Calculated properties

We ran GGA-PBEsol on TiZr2N3 (P-3m1) (on the lattice of HfZr2N3) and found that its phonon-limited resistivity at 300 K is 23.9 μΩ cm.

When Au1 Zn1 (Pm-3m, no. 221) (on the lattice of CuZn) is calculated with GGA-PBEsol, the phonon-limited resistivity at 300 K is 3.2 μΩ cm.

When Pt2Si (I4/mmm) (+2.25% shear strain between [100] and [001]) is calculated with GGA-PBEsol (remark: doubtful: the differences between the cells may be largely numerical noise or rounding), the phonon-limited resistivity at 300 K is 4.2 μΩ cm. Experiment gives Pt2Si (I4/mmm) a resistivity of 35.2 μΩ cm (film, 295 K, four-point probe).

When blue gold (AuIn2) (-3% biaxial strain in the (001) plane, other dimensions held) is calculated with GGA-PBEsol, the phonon-limited resistivity at 300 K is 5.9 μΩ cm. In experiments on unstrained AuIn2 (Fm-3m), the resistivity is 6.3 μΩ cm (273 K).